Computed values

DFT-PBEsol run on CaLaAsTe (space group R3m, rhombohedral) finished: bulk modulus = 52 GPa
AM05 run on MgIn2S4 (space group I-42m, tetragonal) finished: electron effective mass = 0.21 m_e
DFT (r2SCAN) run on Sr2PbS3 (space group P-3m1, trigonal) finished: formation energy = -1.9 eV/atom
DFT-PBEsol run on MgCd7Te8 (space group P3m1) (remark: without LO-TO splitting) finished: highest zone-center phonon = 243 cm-1
DFT (r2SCAN) run on ordered Na3AlAs1.5P0.5 (space group Cm, monoclinic) finished: formation energy = -0.7 eV/atom
DFT (r2SCAN) run on La3BiAs2 (space group Immm, orthorhombic) finished: calculated band gap = 0.0 eV
SevenNet-l3i5 (machine-learned potential) run on Y6SbO12 (space group R-3) finished: lowest optical phonon at the zone centre (negative if imaginary) = 111.6 cm⁻¹
TASK run on ordered Mg0.75Cd0.25O (space group R-3m, rhombohedral), lattice fixed to that of Mg3ZnO4 finished: calculated smallest direct gap = 4.343 eV
DFT (r2SCAN) run on AgCd2AlTe4 (space group I-42m, tetragonal) finished: formation energy = -0.5 eV/atom
DFT-PBEsol run on Pt2Au (space group I4/mmm) finished: resistivity times mean free path, ρλ (in the basal plane) = 5.864 10⁻¹⁶ Ω m², resistivity times mean free path, ρλ (along c) = 7.065 10⁻¹⁶ Ω m²
PET-OMat-S (machine-learned potential) run on Al2AsBi (space group R3m, rhombohedral) finished: formation energy = -0.1 eV/atom
DFT-PBEsol run on CrB (space group Cmcm, orthorhombic) (remark: without LO-TO splitting) finished: highest zone-center phonon = 838 cm-1
DFT-PBEsol run on ordered MgSn0.5Ge0.5O3 (space group C2/m, monoclinic) (remark: without LO-TO splitting) finished: highest zone-center phonon = 689 cm-1
DFT (r2SCAN) run on Mo2Ru3Ag2Rh (space group Amm2), on the lattice of Mo2Ru3Ir2Rh finished: electron-phonon coupling constant λ = 0.455, electrons' mean free path at 300 K = 5.551 nm
DFT (LDA) run on GaAlS2Se (space group Cm, monoclinic), under uniaxial strain of +2.4% in the [010] direction, other dimensions fixed finished: energy relative to the unstrained cell = 3.699 meV/atom, uniaxial stress, positive in tension = 2.437 GPa
DFT (LDA) run on antiperovskite ZnCo3N finished: magnetic moment = 0.4 μB/atom
WC run on Ga4AlPSb4 (space group R3m) finished: volume = 27 Å³/atom
hybrid DFT (HSE06) run on FrScSe2 (space group R-3m, rhombohedral) finished: calculated band gap = 2.2 eV
DFT (r2SCAN) run on ScAl5N6 (space group P-4m2, tetragonal) finished: volume = 11 Å³/atom
DFT-PBEsol run on PtGaSi (space group P4/nmm, tetragonal) finished: resistivity times mean free path, ρλ (along c) = 14.24 10⁻¹⁶ Ω m²
DFT (r2SCAN) run on Zr2TiAg3Zn3In3 (space group Cmm2, orthorhombic) finished: longitudinal speed of sound in a polycrystal = 4.313 km/s, transverse speed of sound in a polycrystal = 2.212 km/s, elastic Debye temperature = 279.7 K
DFT (LDA) run on VIr (space group I41/amd) finished: volume = 13 Å³/atom [observed: VIr (P4/mmm): volume = 13.79 Å³/atom (diffraction)]
DFT-PBEsol run on Ti2SiC (space group R3m, rhombohedral) finished: elastic constant C13 = 101.2 GPa, elastic constant C33 = 350.4 GPa, elastic constant C44 = 139.6 GPa, Poisson's ratio (Hill average) = 0.204, longitudinal speed of sound in a polycrystal = 8.797 km/s, transverse speed of sound in a polycrystal = 5.367 km/s
BLYP run on ordered BaSe0.25Te0.75 (space group Pmmm, orthorhombic) finished: calculated smallest direct gap = 1.762 eV